Within SevenNet-l3i5 (machine-learned potential), Mn3Ni3Ge2 (R-3m) is found to have a V/N of 11 Å³ per atom.
rock-salt YN (Fm-3m) was studied in SevenNet-l3i5 (machine-learned potential), where its V/N equals 15 Å³ per atom. Measurements on it find a volume of 14.50 Å³/atom (diffraction).
Na₂AgNbO₄ (P6̄m2, #187) was studied in DFT-PBE, where its V/N equals 15 Å³ per atom.
Zr₂TiGeO₈ (Cm, #8) (at p = 15 GPa) was studied in rigid-ion Morse (force field), where its V/N equals 13 Å³ per atom.
Within DFT (LDA), zinc-blende InP (F4̄3m, #216) is found to have a V/N of 25 Å³ per atom. Experimentally, it has a volume of 25.27 Å³/atom (diffraction).
Within SevenNet-0 (machine-learned potential), PtPdSi₂ (Pmn2₁, #31) (biaxial ε_∥ = -2%, (001) plane) is found to have a V/N of 15 Å³ per atom.
Within DFT-PBEsol, Al₄SbPAs₂ (Pm, #6) is found to have a V/N of 24 Å³ per atom.
Within SevenNet-l3i5 (machine-learned potential), HgMgSe₂ (P3m1, #156) (P3m1-type order, 25% pairs of dissimilar atoms) is found to have a V/N of 29 Å³ per atom.
MgZn₆O₇ (Imm2, #44) was studied in rigid-ion Morse (force field), where its V/N equals 12 Å³ per atom.
Within PBE+U, LiBa₅V₄O₁₅ (P1, #1) is found to have a V/N of 14 Å³ per atom.
CsGaS2-mC16 (C2/c) (-1.2% biaxial strain in the (001) plane) was studied in DFT-PBE, where its V/N equals 33 Å³ per atom. Experiment gives unstrained CsGaS2 (C2/c) a volume of 30.83 Å³/atom (diffraction).
Within r²SCAN+rVV10, wurtzite SnC (wurtzite input cell) is found to have a V/N of 16 Å³ per atom.